Computed values

Crystal	Space group	Case	Functional	Remark	Result	expt.
hexagonal AlC2Zr5	No. 187	-	HSE12s	-	near-Fermi-level density of states (DOS, window half-width ≈ 0.2 eV) 0.323 states/eV per atom	-
trigonal Al4As3In2P3	No. 156	-	mBEEF	-	mean atomic volume 23.4 Å^3/atom	-
RhNi2Mg3	P4/mmm	-	MACE-MPA-0 (machine-learned potential)	-	elastic stiffness constant C44 62.23 GPa; Voigt-Reuss-Hill Poisson ratio ν_VRH 0.286	-
Pt2CuZn	Cmmm	-	rSCAN	-	formation energy from the elements -0.41 eV per atom	-
tetragonal CaCrMnP2	No. 119	under biaxial strain of -3% in the (100) plane	DFT-PBEsol	-	unit cell dimension c 9.759 Å; ρ_calc 4.913 g cm⁻³; mean NN distance 2.384 Å; shortest bond length from Ca to its first coordination sphere 2.951 Å; longest Ca–X distance (X = first-shell neighbor) 3.154 Å; strain along the (100) plane normal 2.071 %	-
rhombohedral Ba2Br6InK	No. 146	-	B1WC	-	calculated VBM–CBM gap 4.56 eV	-
trigonal Al2N6Sc3Y	No. 164	-	DFT-PBEsol	-	GH 138.9 GPa; Young's modulus (Voigt–Reuss–Hill average) 342.2 GPa; elastic stiffness constant C11 404.2 GPa; elastic stiffness constant C12 128.8 GPa; elastic stiffness constant C13 97.76 GPa; elastic stiffness constant C33 457.0 GPa	-
CaH2	P42/mnm	-	DFT (LDA)	-	mean atomic volume 14.6 Å^3/atom	CaH2 (Pnma): volume 12.23 Å³/atom (293 K, diffraction)
monoclinic AsB3PSb	No. 8	uniaxial strain ε = +0.8% along [100]	hybrid DFT (HSE06)	-	calculated VBM–CBM gap 1.26 eV	-
NiCN2	R-3m	-1.5% biaxial strain in the (0001) plane	GW (G0W0@r2SCAN)	-	calculated VBM–CBM gap 2.76 eV	-
zinc-blende GaSb	-	at 4.5 GPa	DFT (r2SCAN)	without LO-TO splitting	ω_max(Γ) 245 cm-1	GaSb (F-43m): highest zone-centre phonon 226 cm⁻¹ (by Raman scattering, on a bulk sample)
MgZnBe2Se4	I-4	-	r2SCAN+D3(BJ)-ATM	-	average high-frequency dielectric constant 5.466; zero-frequency electronic refractive index (directional average) 2.338; optical anisotropy Δn (ne − no) -0.031	-
trigonal C4Si2TaTi5	No. 156	-	GAM	doubtful: it includes the strain energy of another functional's geometry	formation energy from the elements -0.44 eV per atom	-
rhombohedral AgCd2Ga	No. 160	-	SOGGA	-	formation energy from the elements -0.01 eV per atom	-
ZrSn2S2Se4	P3m1	+2.4% uniaxial strain along [0001]	rVV10	-	energy relative to the unstrained structure 1.357 meV atom⁻¹; σ (uniaxial, tension positive) 0.675 GPa	-
monoclinic S2SeTeZn4	No. 8	uniaxial strain ε = +3.6% along [100]	hybrid DFT (HSE06)	-	mean atomic volume 23.3 Å^3/atom	-